First-principles data

At the r²SCAN0 level, Li2Pd3B (P4332) shows an E_form of -0.5 eV atom⁻¹.

At the LAK level, ErAu (Pm3̄m) shows an E_form of -0.8 eV atom⁻¹.

According to DFT-PBEsol, D0a NbNi₃ has an E_form of -0.3 eV atom⁻¹. When it is measured, the formation enthalpy is -130 kJ/mol (give or take 0.049, by calorimetry).

At the DFT-HSE06 level, rock-salt NaF (Fm-3m) shows an E_form of -2.8 eV atom⁻¹. Measurements on NaF (Fm-3m) find a formation enthalpy of -137.1 kcal/mol (villiaumite).